According to PET-OMat-S (machine-learned potential), Sn2SeTe (space group C2/m) has a volume of 30.2 Å³/atom.
At the MACE-MPA-0 (machine-learned potential) level, triclinic ordered In$_{0.25}$Ga$_{0.25}$Al$_{1.5}$BAs$_{3}$ (space group P1, triclinic) shows a volume of 20.8 Å³/atom.
According to PET-OMat-S (machine-learned potential), triclinic Al$_{2}$GaAs$_{3}$ (aluminum gallium arsenide) (space group P1, triclinic) has a volume of 23.6 Å³/atom.
According to r2SCAN, monoclinic ordered MgSnSi$_{0.5}$Ge$_{0.5}$O$_{5}$ (space group Cm, monoclinic) has a volume of 11.5 Å³/atom.
At the LDA level, tetragonal SnCSi$_{6}$ (space group P$\bar{4}$2m, tetragonal) shows a volume of 18.1 Å³/atom.
According to LDA, monoclinic ordered Mg$_{0.5}$Cd$_{0.5}$ZnSnO$_{4}$ (space group C2/m, monoclinic) has a volume of 11.8 Å³/atom.
At the PBE+D3(BJ) level, GaAlTe2 (space group P3m1) shows a volume of 30.0 Å³/atom.
In experiments on LaB2O4Cl (P-1), the volume is 13.53 Å³/atom (diffraction). At the MACE-MPA-0 (machine-learned potential) level, triclinic LaB$_{2}$O$_{4}$Cl (space group P$\bar{1}$, triclinic) shows a volume of 14.0 Å³/atom.
When TiNi3 (P63/mmc) is measured, the volume is 11.67 Å³/atom (diffraction). At the r2SCAN level, L12 TiNi3 (space group Pm-3m) shows a volume of 11.4 Å³/atom.
According to PBE+D3(BJ), monoclinic BiSb$_{3}$Te$_{6}$ (space group Pm, monoclinic) has a volume of 31.9 Å³/atom.
According to PBE, tetragonal lithium nickel oxide (LiNiO$_{2}$) (space group I4$_{1}$/amd, tetragonal) has a volume of 8.4 Å³/atom.
At the EAM (force field) level, monoclinic Fe$_{2}$Ni$_{3}$Al$_{5}$ intermetallic (space group C2/m, monoclinic) shows a volume of 13.4 Å³/atom.
Measurements on Fe2As (P4/nmm) find a volume of 13.10 Å³/atom (diffraction). At the PET-OMat-S (machine-learned potential) level, tetragonal diiron arsenide (Fe$_{2}$As) (space group P4/nmm, tetragonal) shows a volume of 13.4 Å³/atom.
At the PET-OMAD-S (machine-learned potential) level, orthorhombic Ta$_{2}$WMo$_{2}$ intermetallic (space group Fmmm, orthorhombic) shows a volume of 16.3 Å³/atom.
At the PET-OMat-S (machine-learned potential) level, tetragonal ordered LiGaSi$_{0.5}$Ge$_{0.5}$ (space group P$\bar{4}$m2, tetragonal) shows a volume of 17.4 Å³/atom.
At the PBEsol level, Tl3Br2I (space group P-6m2) shows a volume of 36.7 Å³/atom.
At the MACE-MPA-0 (machine-learned potential) level, monoclinic ordered SnS$_{1.25}$Te$_{0.25}$Se$_{0.5}$ (space group Cm, monoclinic) shows a volume of 26.3 Å³/atom.
As measured, Ni (Fm-3m) has a volume of 10.94 Å³/atom (293 K, diffraction). At the SevenNet-l3i5 (machine-learned potential) level, hexagonal close-packed nickel shows a volume of 10.8 Å³/atom.
According to r2SCAN, monoclinic Zn$_{4}$Mg$_{2}$S$_{3}$Te$_{3}$ (space group Cm, monoclinic) has a volume of 25.2 Å³/atom.
According to PBEsol, trigonal TaSiC$_{2}$ (space group P3m1, trigonal) has a volume of 12.1 Å³/atom.
At the PET-OMAD-S (machine-learned potential) level, rhombohedral ScAlSb$_{2}$ (scandium aluminum antimonide) (space group R3m, rhombohedral) shows a volume of 31.8 Å³/atom.
At the PBE level, monoclinic CaGa$_{4}$ intermetallic (space group C2/m, monoclinic) shows a volume of 20.7 Å³/atom.
At the LDA level, rhombohedral ordered GaTe$_{0.5}$Se$_{0.5}$ (space group R3m, rhombohedral) shows a volume of 26.2 Å³/atom.
At the SevenNet-l3i5 (machine-learned potential) level, cubic ordered Sc$_{0.75}$Ga$_{0.25}$N (space group Pm$\bar{3}$m, cubic) shows a volume of 11.2 Å³/atom.
As measured, SiO2 (P41212) has a volume of 14.11 Å³/atom (10 K, diffraction). According to rigid-ion Morse (force field), low cristobalite (silica) has a volume of 13.3 Å³/atom.
According to r2SCAN, monoclinic Sn$_{2}$Si$_{3}$Ge (space group Cm, monoclinic) has a volume of 24.9 Å³/atom.
According to PET-OMat-S (machine-learned potential), Cs2PbSnCl6 (space group P4/m) has a volume of 36.1 Å³/atom.
At the PET-OMAD-S (machine-learned potential) level, tetragonal ordered In$_{0.75}$Al$_{0.25}$Se (space group I$\bar{4}$2m, tetragonal) shows a volume of 25.5 Å³/atom.
According to PBEsol, Hf3ZrO8 (space group Amm2) has a volume of 10.9 Å³/atom.
According to r2SCAN, hexagonal ordered Mg$_{0.25}$Zn$_{0.75}$ (space group P6$_{3}$/mmc, hexagonal) has a volume of 15.5 Å³/atom.
According to PET-OMAD-S (machine-learned potential), monoclinic ordered Ga$_{0.75}$In$_{0.25}$P (space group Cm, monoclinic) has a volume of 21.4 Å³/atom.
At the PBE level, Sn2Ge2SeTe3 (space group Cm) shows a volume of 29.6 Å³/atom.